Simulation summary

ZnHgS2 in No. 8
functional: r2SCAN
calculated widest gap near the Fermi level: 0.943 eV
calculated gap between filled and empty levels: 0.943 eV

NiCO3 (nickel carbonate) in No. 167
functional: HSE06
calculated widest gap near the Fermi level: 5.403 eV
calculated gap between filled and empty levels: 5.403 eV
largest spin moment on one atom: 1.734 μB
observed: ordered moment = 1.9 μB (for Ni, at 4.5 K, by neutron diffraction, on a powder)